Simulation summary

When Zr₃Ca₂O₈(3 1 -1) (C2/m, no. 12) is calculated with DFT-r2SCAN, the surface energy σ is 0.91 J/m².

We ran DFT-r2SCAN on the (100) surface of Fe6Ga2B (Fm-3m) and found that its surface energy σ is 1.85 J/m².

We ran DFT-r2SCAN on Ga₂InLa₂ (Cmmm, no. 65) and found that its atomic volume is 26.5 Å^3/atom.

When TaFeLaCaO₆ (Pc, no. 7) is calculated with derived from the RPA on the spins' coupling (on r2SCAN+U's orbitals) (remark: too small to rank the orders), the energy gain of the best antiparallel spin arrangement over parallel alignment in the random phase approximation is 3 meV per magnetic atom.

When As₂S₅(0 1 1) (Fdd2, no. 43) is calculated with r2SCAN+rVV10, the surface energy σ is 0.24 J/m².

We ran r2SCAN+DMFT at 600 K with a fixed double counting, paramagnetic on Mn2ZnN (Cmcm) (double counting: fixed, bands: r2scan, kelvin: 600) and found that its theoretical paramagnetic-phase band gap from dynamical mean-field theory is 0.0 eV, its largest long-lived local moment along one axis in paramagnetic DMFT is 2.53 μB and its largest instantaneous local magnetic moment along one axis from DMFT is 3.01 μB.

We ran DFT-r2SCAN on Mn₅SiB₂(1 0 2) (I4/mcm, no. 140) and found that its work function φ is 4.37 eV.

We ran DFT-r2SCAN on GaNi₄La (P-6m2, no. 187) and found that its energy liberated on incorporation of N₂ is 3.60 eV per molecule and its first-step gravimetric N₂ capacity is 2.8 %.

We ran DFT-HSE06 on Mg₇CaSi₈O₂₄ (P1, no. 1) and found that its theoretical smallest valence-to-conduction band separation at the same k-point is 6.72 eV.

We ran DFT-r2SCAN on cubic WNaO₃ and found that its magnetic moment is 0.00 Bohr magnetons per atom.

We ran r2SCAN+DMFT on the frontier bands at 600 K with U = 4.6 eV and J = 0.5 eV on V₂Si₂O₇ (P-1, no. 2) (u: 4.6, j: 0.5, bands: r2scan, kelvin: 600) and found that its instantaneous m_loc along one axis (DMFT, frontier bands) is 2 μB.

We ran DFT-r2SCAN on SnGe₂O₆ (P4₂/mnm, no. 136) and found that its formation enthalpy is -1.80 eV/atom.

When AcNaS₂ (I4₁/amd, no. 141) is calculated with DFT-HSE06, the theoretical energy band gap is 3.52 eV.

We ran DFT-r2SCAN on MoN (P6₃/mmc, no. 194) and found that its formation enthalpy is -0.50 eV/atom. When MoN (phase not stated) is measured, the formation enthalpy is -70 kJ/mol.

When CoBa₂Ge₂O₇ (C2/c, no. 15) is calculated with r2SCAN+U, the atomic volume is 16.0 Å^3/atom. Experimentally, CoBa2Ge2O7 (P-421m) has a volume of 16.32 Å³/atom (300 K, diffraction).

When NaTeF5 (Pbcm) is calculated with r2SCAN+rVV10, the ρ is 4.13 g/cm3, the E_hull (compound itself excluded from the hull) is 5 meV atom⁻¹ and the cohesive energy (E_coh) is 3.70 eV/atom.

We ran DFT-r2SCAN on double perovskite NbLuBa₂O₆ and found that its formation enthalpy is -3.41 eV/atom.

When Fe13Ge2 (C2/m) is calculated with DFT-r2SCAN, the formation enthalpy is -0.06 eV/atom.

We ran DFT-r2SCAN on rock-salt GaN (Fm-3m, no. 225) and found that its ρ is 7.42 g/cm3, its E_hull (compound itself excluded from the hull) is 475 meV atom⁻¹ and its cohesive energy (E_coh) is 3.99 eV/atom. In the lab, GaN (P63mc) shows a cohesive energy of 4.48 eV per atom (printed per chemical bond, four bonds per atom pair). In the lab, GaN (wurtzite, P63mc) shows a density of 6.15 g/cm³.

When In₂GeTe (I-42d, no. 122) is calculated with DFT-HSE06, the theoretical smallest valence-to-conduction band separation at the same k-point is 0.40 eV.

When SnTi₃N (Pm-3m, no. 221) is calculated with DFT-r2SCAN, the bulk modulus B0 is 151 GPa.

We ran DFT-r2SCAN on AlMn₂Ge (I4mm, no. 107) and found that its largest site-resolved magnetic moment is 3.48 μB, its Js is 0.06 T and its abs(P(EF)) is 39 %.

We ran DFT-r2SCAN on Ga₂TaHf₃(0 0 1) (Fmm2, no. 42) and found that its surface energy σ is 2.47 J/m².

We ran r2SCAN+DMFT at 600 K with a fixed double counting, paramagnetic on Al₉Co₃Nd₂ (Cmcm, no. 63) (remark: 4f levels left out; 4f moments left out) and found that its theoretical paramagnetic-phase band gap from dynamical mean-field theory is 0.0 eV, its ratio of the DMFT effective mass to the band mass is 1.15, its largest instantaneous local magnetic moment along one axis from DMFT is 1.34 μB and its largest long-lived local moment along one axis in paramagnetic DMFT is 0.11 μB.

When AlLiRb₂H₆ (P-3m1, no. 164) is calculated with DFT-r2SCAN, the magnetic moment is 0.00 Bohr magnetons per atom.

When Al2CS (I-42d) (compare: mixture) is calculated with DFT-PBEsol, the PBEsol equilibrium volume is 15.18 Å^3/atom and the PBEsol formation energy is -0.561 eV/atom.

When Zn₃Mo (Pm-3m, no. 221) is calculated with DFT-r2SCAN, the ρ is 8.66 g/cm3, the E_hull (compound itself excluded from the hull) is -42 meV atom⁻¹, the cohesive energy (E_coh) is 2.59 eV/atom and the N(EF) is 0.21 per eV per atom.

When Pd₄Ca₃P₄ (Pmmm, no. 47) is calculated with PBEsol+DMFT at 600 K with a fixed double counting, the DMFT magnetic-ion character of the band-edge states (lesser of the two edge values, 0 if there is no gap or a broad band defines it) is 0.00 %.

We ran r2SCAN+rVV10 on LiSb₃O₄Cl₂ (Amm2, no. 38) and found that its ρ is 5.20 g/cm3, its E_hull (compound itself excluded from the hull) is 12 meV atom⁻¹ and its cohesive energy (E_coh) is 3.95 eV/atom.

When CrNaF₄(1 0 0) (P2₁/c, no. 14) is calculated with r2SCAN+U, the ionization potential is 6.73 eV.

We ran DFT-HSE06 on LuCrO3 (Pnma) and found that its formation enthalpy is -3.04 eV/atom.

When Bi₅AgS₈(3 1 1) (F-43m, no. 216) is calculated with DFT-r2SCAN, the surface energy σ is 0.32 J/m².